[r2SCAN+rVV10] Tl4TiO4 (space group Pnma): volume per atom = 23.1 A^3/atom
[r2SCAN+rVV10] Tl3NbS4 (space group I-43m): volume per atom = 27.8 A^3/atom
[r2SCAN+rVV10] Y₂Bi₃Te (space group P4/nmm): volume per atom = 29.8 A^3/atom
[HSE06] famatinite-type In₀.₂₅Ga₀.₇₅N: volume per atom = 12.3 A^3/atom
[r2SCAN] ordered Mg₀.₆₂₅Hg₀.₃₇₅ (space group P6₃/mcm): volume per atom = 21.6 A^3/atom [measured: volume = 21.90 Å³/atom (diffraction)]
[r2SCAN] Nb₁₅Si₄N₂₁ (space group P-6m2): volume per atom = 10.8 A^3/atom
[r2SCAN] Mg₅Al₆O₁₄ (space group P-1): volume per atom = 9.3 A^3/atom
[r2SCAN+U] Tl₂Ni₂O₇ (space group Fd-3m): volume per atom = 10.7 A^3/atom